First-principles data

[WC+SOC] Na2MgPb (P63/mmc): calculated band gap = 0.00 eV; vs expt.: band gap = 0 eV (metallic, no gap)
[DFT (PBEsol)] orthorhombic LaPd (Cmcm), lattice fixed to that of LaAu: calculated band gap = 0.00 eV
[PBE+SOC] tetragonal Cd₄O₄SbY (P4/mmm), P = 7.5 GPa (remark: doubtful: the gap is so narrow that the bands may be crossed or inverted): calculated band gap = 0.02 eV
[HSE06 hybrid DFT] ordered WTe₀.₅Se₁.₅, two-dimensional crystal: calculated band gap = 1.92 eV
[HSE06@PBE] tetragonal GeMgO₂ (P4mm): calculated band gap = 2.04 eV
[HSE03] 2H-AlCuO₂ (P6₃/mmc): calculated band gap = 3.27 eV
[HSE06@PBE] tetragonal Br₄PbSn (P4/nmm): calculated band gap = 2.01 eV
[GFN1-xTB (tight binding)] trigonal ordered MoS₀.₂₅Se₁.₇₅ (P3m1), (0001)-plane biaxial strain: +1%, cell clamped out of plane (remark: doubtful: it relaxed to a cell whose proportions differ from the given one's by over 8%): calculated band gap = 0.44 eV
[DFT (PBEsol)] orthorhombic C₂VW (Pmm2), strained +3.6% in shear between [001] and [100]: calculated band gap = 0.00 eV
[rSCAN] hexagonal CuLaSi (P6₃/mmc): calculated band gap = 0.00 eV
[HSE06 hybrid DFT] ScAlGa2O6 (R3): calculated band gap = 5.55 eV
[HSE06 hybrid DFT] orthorhombic Al₂LaO₆Y (Imm2): calculated band gap = 5.72 eV